First-principles data

Calculations on Cu3Co4Ru [Cm] (on the lattice of Rh3Co4Ru) with HSEsol yield a calculated energy band gap of 0.0 eV.

Calculations on calcium (Ca) [I4/mmm, #139] with PBEsol yield a volume per atom of 40 Å3/atom. When Ca (Fm-3m) is measured, the volume is 43.63 Å³/atom (299 K, diffraction).